Calculated properties

PBEsol run on CuTaO3 (R-3c) finished: shear modulus G = 56 GPa, Young's modulus E = 155 GPa
r2SCAN run on strontium indium sulfide (SrIn2S4) (Fddd, No. 70) finished: cell volume per atom = 26 Å³ per atom; vs measured: volume = 25.66 Å³/atom (diffraction)
r2SCAN run on Ti9O2N8 (C2/m), (10-2) surface finished: vacuum work function = 3.0 eV
r2SCAN run on Fe4CoGa2 (R-3m, No. 166) finished: cell volume per atom = 12 Å³ per atom
r2SCAN+rVV10 run on KPa3O8 (R-3m, No. 166) finished: magnetic moment = 0.0 μ_B/atom
optB86b-vdW run on β-tin monoselenide finished: cell volume per atom = 27 Å³ per atom; vs measured: SnSe (Fm-3m): volume = 27.27 Å³/atom (diffraction)
r2SCAN run on C12A7 (Ca12Al14O33) (P1, No. 1) finished: magnetic moment = 0.0 μ_B/atom
HISS run on Mg3SbN (Pm-3m) finished: HISS-predicted energy gap = 1.79 eV, computed E_g^dir − E_g (HISS) = 0.04 eV; vs measured: Mg3SbN (Pm-3m): smallest direct gap = 1.3 eV (film, 295 K, optical absorption onset)
r2SCAN run on UHf2C3 (P-3m1) finished: maximum local magnetic moment = 0.99 μ_B, μ_0M = 0.00 T, modulus of the electron spin polarization P(E_F) = 0.00 %, energy by which FM order is favored over the best competing order = -12 meV per magnetic atom
r2SCAN+rVV10 run on Sn3GeS8 (P2/m, No. 10) finished: ΔH_f = -0.4 eV per atom
r2SCAN+rVV10 run on Ir2As2TeSe (P21) finished: ΔH_f = -0.5 eV per atom
r2SCAN+rVV10 run on KLa3In2Te3 (P3m1, No. 156) finished: cell volume per atom = 34 Å³ per atom
r2SCAN run on In8Ge7O24(CO4) (Cm, No. 8) finished: ΔH_f = -1.8 eV per atom
r2SCAN run on Cu16Mg7PdSi8Se24S8 (Cm, No. 8), (111) surface plane finished: surface energy per unit area = 0.5 J m⁻²
HSE06 run on half-Heusler ZrPdSn finished: computed smallest direct band-gap energy E_g,dir = 1.45 eV, computed band gap with SOC = 0.63 eV
r2SCAN run on Hf12O23 (P1, No. 1), (011) surface plane finished: surface energy per unit area = 1.4 J m⁻²
r2SCAN run on (NH4)2NaAgZn4F12 (Pm) finished: ΔH_f = -1.8 eV per atom
r2SCAN run on MgHfO3 (Pna21) finished: cell volume per atom = 11 Å³ per atom
r2SCAN with spin-orbit coupling run on Cd10P2O4S9F4 (I-4) finished: VBM spin splitting (r2SCAN) = 0.000 meV, linear spin-splitting coefficient at the valence band maximum (r2SCAN) = 0.07 eV Å, Rashba contribution to the spin texture at the valence band edge (r2SCAN) = 0.00 %, CB-edge spin splitting Δ_c from r2SCAN = 0.000 meV, linear-in-k spin-splitting parameter of the conduction band edge from r²SCAN = 0.02 eV Å
r2SCAN+U run on copper(I) vanadate (Cu3VO4) (Pmn2_1, No. 31), (010) surface plane finished: cation-site H2O adsorption energy = -0.45 eV, cation-site NH3 adsorption energy = -0.68 eV, ΔΔE_ads(H2O − NH3) at a metal/metalloid ion site = 0.23 eV
PBEsol run on Ca2BiScO6 (P2_1/c, No. 14) finished: shear modulus G = 76 GPa, Young's modulus E = 193 GPa
r2SCAN run on Tl2Ni2O7 (Fd-3m, No. 227) finished: ΔH_f = -0.9 eV per atom
r2SCAN run on AgBi2NbTe2O10 (P-1, No. 2), (100) surface plane finished: surface energy per unit area = 0.4 J m⁻²
the study of a defect (r2SCAN+rVV10, against HSE06's band edges) run on Be2GeSiAs4 (C2), interstitial H finished: ΔE_f of the defect at midgap under optimal growth conditions for its formation = 2.12 eV